Computed values

compound & space group & system & functional & remark & result & measured \\
\hline
AcAs & Fm-3m & - & r²SCAN & - & compression modulus 64 GPa & - \\
Sn$_6$SiO$_8$ & P6$_3$mc & - & r²SCAN & - & mean atomic volume 18.3 Å^3/atom & volume = 18.77 Å³/atom (diffraction) \\
Pb$_2$AlNbO$_6$ & Fm$\bar{3}$m & - & r²SCAN & - & ΔH$_f$ -2.35 eV/atom & - \\
Ca$_3$YO$_4$ & Pm$\bar{3}$m & - & r²SCAN & - & mean atomic volume 13.7 Å^3/atom & - \\
La$_3$Cu$_2$Sb$_4$ (110) & I$\bar{4}$2d & - & r²SCAN & - & specific surface energy 0.89 J/m2 & - \\
MnHfVO$_8$ & P$\bar{1}$ & - & r2SCAN+rVV10 & - & net spin moment 0.00 Bohr magnetons per atom & - \\
CeSiO & Cmcm & - & r²SCAN & - & shear modulus of elasticity 56 GPa; elastic modulus 130 GPa & - \\
Fe2TaGa & Fm-3m & (331) surface, no spin & r2SCAN+rVV10 & - & specific surface energy 3.63 J/m2 & - \\
BaCuSi & P2$_1$3 & - & PBEsol & - & mass density 5.46 g/cc; total DOS at the Fermi energy 0.48 per eV per atom & - \\
LaPt$_3$Be$_2$ & P6/mmm & neutral V$_{Pt}$ & r2SCAN with the RPA's correction & - & RPA-corrected platinum vacancy formation energy 3.16 eV & - \\
lithium orthovanadate (Li$_3$VO$_4$) & I$\bar{4}$2m & - & r2SCAN+U & - & shear modulus of elasticity 39 GPa; elastic modulus 99 GPa & - \\
Mn$_4$Ir$_7$Si$_6$ & Im$\bar{3}$m & - & r²SCAN & - & mass density 11.79 g/cc; cohesive energy 5.93 eV/atom; total DOS at the Fermi energy 0.452 per eV per atom & - \\
Ti$_2$Mo$_3$N$_6$ (10$\bar{1}$2) & P6$_3$/mcm & - & r²SCAN & - & work function φ 4.05 eV & - \\
TlTaO3 & Fd-3m & - & r2SCAN+rVV10 & - & ΔH$_f$ -2.51 eV/atom & - \\
BaNiAl4Si2 & R-3m & (0001) surface, no spin & r²SCAN & - & specific surface energy 0.92 J/m2 & - \\
Pd$_2$Cu$_{10}$AgAu$_{11}$ (001) & P4/mmm & slab: large & r²SCAN & - & ΔE_O* (r2SCAN) 2.54 eV; ΔE$_{ads}$(OOH) at the r²SCAN level 4.13 eV; difference in adsorption energy (O minus OOH) at the r2SCAN level -1.59 eV & - \\
Cu$_3$VSe$_2$S$_2$ & Cmm2 & - & r2SCANh & - & theoretical bandgap energy 1.68 eV & - \\
Na$_{12}$V$_4$O$_{15}$(O$_2$) & Pm & - & r²SCAN & - & net spin moment 0.00 Bohr magnetons per atom & - \\
In$_3$Ga$_3$As$_2$Se$_6$ & Pm & - & r2SCAN+rVV10 & - & compression modulus 39 GPa & - \\
KBa$_3$Sn$_2$TaO$_{10}$ & I4mm & - & r²SCAN & - & net spin moment 0.00 Bohr magnetons per atom & - \\
RbKCu$_2$Te$_2$ & Cm & - & r²SCAN & - & mean atomic volume 31.4 Å^3/atom & - \\
LuYSeS (01$\bar{1}$2) & R3m & - & RPBE & - & E$_{ads}$(N) from RPBE -0.77 eV & - \\
LiOH·H$_2$O & Ama2 & - & r2SCAN+rVV10 & - & shear modulus of elasticity 19 GPa; elastic modulus 49 GPa & - \\
GdHf$_{16}$V(CN$_2$)$_9$N$_{18}$ & Cm & - & r²SCAN & - & theoretical bandgap energy 2.12 eV & - \\
Na3NbSe4 & Fdd2 & (311) surface & r2SCAN+rVV10 & perhaps lowered by a distortion & specific surface energy 0.33 J/m2 & - \\
BiHf7Si7BO32 & Pmm2 & (120) surface & r2SCAN+rVV10 & - & specific surface energy 1.52 J/m2 & - \\
Ca2Al6O11 & C2/m & - & r²SCAN & - & mass density 3.67 g/cc; decomposition energy ΔE$_d$ (compound minus competing phases) 23 meV/atom; cohesive energy 6.30 eV/atom & - \\
thallium gallium telluride (TlGaTe$_2$) & C2/c & carriers: holes & HSE06 with spin-orbit coupling where it matters, averaged at 300 K, over all directions & - & average hole effective mass (HSE06) 0.32 m_e & TlGaTe2 (I4/mcm): hole mass = 0.73 m_e (Hall effect analysis) \\
NiZn$_2$ (001) & Cmm2 & - & RPBE & on the Ni side of (001), next to Ni & DFT-RPBE H$_2$ dissociation barrier starting from the gas-phase molecule 0.10 eV; DFT-RPBE H$_2$ dissociation barrier relative to the adsorbed molecule 0.21 eV; H$_2$ dissociation TS energy (RPBE) 0.10 eV & - \\
Hf$_6$HgZn$_2$C$_4$Bi & P2$_1$/m & - & r²SCAN & - & mean specific surface energy of the Wulff polyhedron 0.75 J/m2; percentage area of the main crystallographic form in the equilibrium habit 71 %; particle flatness (Wulff model) 4.44; crystal elongation from the Wulff construction 1.12; sphericity (Wulff construction) 0.61; E$_f$ of a 5 nm nanoparticle -0.577 eV/atom & - \\
Co6ZnGa5 & P-3m1 & (11-20) surface, slab: large & r²SCAN & - & ΔE_H* (r2SCAN) -0.57 eV; ΔE_Cl* (r2SCAN) -1.42 eV; E$_{ads}$(H) − E$_{ads}$(Cl) (r2SCAN) 0.84 eV & - \\
W$_2$RuN & P$\bar{6}$m2 & - & r²SCAN & - & net spin moment 0.00 Bohr magnetons per atom & - \\